{"formula": "Ba2Sr4Er3Nb3O18", "sg": "C2/m, #12", "xc": "r²SCAN+rVV10", "cell volume per atom [Å^3/atom]": 14.2}
{"formula": "HgCd2Te2Se", "sg": "Cmc21, #36", "xc": "r²SCAN+rVV10", "cell volume per atom [Å^3/atom]": 32.6}
{"formula": "Mn2Ni8Ga3Al2Si", "sg": "R3m, #160", "xc": "DFT (r2SCAN)", "cell volume per atom [Å^3/atom]": 11.7}
{"formula": "KGaTe2", "sg": "I4/mcm", "xc": "r²SCAN+rVV10", "cell volume per atom [Å^3/atom]": 31.5}
{"formula": "ordered Mg0.5Zn0.5S", "sg": "Pmn21, #31", "xc": "hybrid DFT (HSE06)", "cell volume per atom [Å^3/atom]": 21.3}
{"formula": "Na2CuAgH4", "sg": "Pmn21, #31", "xc": "HSE06+D3", "cell volume per atom [Å^3/atom]": 11.3}
{"formula": "Gd2GeO5", "sg": "P21/c, #14", "xc": "DFT (r2SCAN)", "cell volume per atom [Å^3/atom]": 13.7}
{"formula": "pyrite-type ZnSe2", "xc": "r²SCAN+rVV10", "cell volume per atom [Å^3/atom]": 20.6}
{"formula": "La4O4Se2S", "sg": "Amm2", "xc": "DFT (r2SCAN)", "cell volume per atom [Å^3/atom]": 20.7}
{"formula": "Sr2Bi2ZnTi3O12", "sg": "Pc, #7", "xc": "DFT (r2SCAN)", "cell volume per atom [Å^3/atom]": 12.8}
{"formula": "ordered SiSe1.2S0.8", "sg": "I-4, #82", "xc": "DFT (r2SCAN)", "cell volume per atom [Å^3/atom]": 36.2}
{"formula": "CaMg2P2", "sg": "P-3m1", "xc": "r²SCANh", "cell volume per atom [Å^3/atom]": 21.5}
{"formula": "ZnTi3O7", "sg": "R3, #146", "xc": "r²SCANh", "cell volume per atom [Å^3/atom]": 11.1}
{"formula": "SrLaC4", "sg": "P4/mmm, #123", "xc": "DFT (r2SCAN)", "cell volume per atom [Å^3/atom]": 17.8}
{"formula": "NiMn3N4", "sg": "Pm-3m, #221", "xc": "DFT (r2SCAN)", "cell volume per atom [Å^3/atom]": 8.9}
{"formula": "NaGaSe2", "sg": "I-42d, #122", "xc": "r²SCANh", "cell volume per atom [Å^3/atom]": 26.3}
{"formula": "LuOBr", "sg": "R-3m, #166", "observed": "LuOBr (P4/nmm): volume 19.73 Å³/atom (293 K, diffraction)", "xc": "r²SCAN+rVV10", "cell volume per atom [Å^3/atom]": 19.6}
{"formula": "HgCdGa", "sg": "I4mm", "xc": "r²SCAN+rVV10", "cell volume per atom [Å^3/atom]": 21.4}
{"formula": "BeGaB", "sg": "F-43m", "xc": "DFT (r2SCAN)", "cell volume per atom [Å^3/atom]": 10.3}
{"formula": "Li4Ta2O7", "sg": "P-1, #2", "xc": "DFT (r2SCAN)", "cell volume per atom [Å^3/atom]": 10.3}
{"formula": "Dy6MoO12", "sg": "P21/c, #14", "xc": "DFT (r2SCAN)", "cell volume per atom [Å^3/atom]": 13.6}
{"formula": "KTaTe2", "sg": "P63/mmc, #194", "xc": "r²SCAN+rVV10", "cell volume per atom [Å^3/atom]": 27.5}
{"formula": "Ni8Ge3O12(AsO4)", "sg": "Pm, #6", "xc": "DFT (r2SCAN)", "cell volume per atom [Å^3/atom]": 10.0}
{"formula": "Li2BeSiS4", "sg": "I-42m, #121", "xc": "hybrid DFT (HSE06)", "cell volume per atom [Å^3/atom]": 17.5}